Calculated properties

r2SCAN+D3(BJ) run on TiNbZrS3Se3 in R3 finished: near-Fermi-level density of states (DOS, window half-width ≈ 0.2 eV) = 0.475 states/eV per atom
vdW-DF2 run on NiMoCl6 in R-3 finished: formation energy from the elements = -1.08 eV per atom
HSE06 run on SrAg2SnS3Se in P1 finished: calculated E_gap = 1.06 eV
LDA run on Ta2VFe3 in R-3m finished: net spin moment = 0.00 μB/atom
PBEsol run on stannite Cu2ZnGeSe4 in I-42m, +1.5% biaxial strain in the (110) plane finished: average volume per atom = 21.8 Å^3/atom [lab value: unstrained Cu2ZnGeSe4 (I-42m): volume 21.73 Å³/atom (diffraction)]
PBEsol run on Zr4Hf5Ti3V4 in I4mm finished: average volume per atom = 18.5 Å^3/atom
PBEsol run on Ba4HgPb2 in R-3m, cell parameters taken from Sr4HgPb2 finished: elastic constant C44 = 11.62 GPa, Poisson's ratio (Hill) = 0.352, polycrystalline P-wave velocity = 2.663 km/s, polycrystalline transverse sound velocity = 1.272 km/s, Debye temperature Θ_D from the average sound velocity = 128.5 K
r²SCAN run on Zr6In2N in P4/mmm finished: formation energy from the elements = -0.68 eV per atom
HSE06 run on PbMoF6 in P312, +3% uniaxial strain along [0001] finished: net spin moment = 0.25 μB/atom
HSE06+BSE run on MgAl2Se4 in I-42m finished: refractive index n at 589 nm with electron-hole interaction = 2.583
PBEsol run on nickel(III) phosphate (NiPO4) in I41md finished: formation energy from the elements = -1.46 eV per atom
PBEsol+DMFT run on L21 Co2MnGa finished: long-time d-shell moment in the paramagnet (maximum over sites) = 3.294 Bohr magnetons, instantaneous d-shell moment (maximum over sites) = 3.506 Bohr magnetons
TM run on RhBi2 in C2/m finished: average volume per atom = 24.5 Å^3/atom [lab value: RhBi2 (P21/c): volume 24.14 Å³/atom (diffraction)]
r²SCAN run on BaNiCl6 in R-3m finished: density ρ = 3.478 g/cm^3, mean nearest-neighbour distance = 2.352 Å, unit-cell parameter a = 9.295 Å, c = 7.824 Å, average distance from the Cl site to its first coordination shell = 2.233 Å
r2SCAN+D3(BJ) run on In3Al2P3Sb2 in Imm2 finished: calculated E_gap = 0.89 eV
rMS-RPBEl run on PdCu4In in F-43m (remark: doubtful: it includes the strain energy of another functional's geometry) finished: formation energy from the elements = -0.10 eV per atom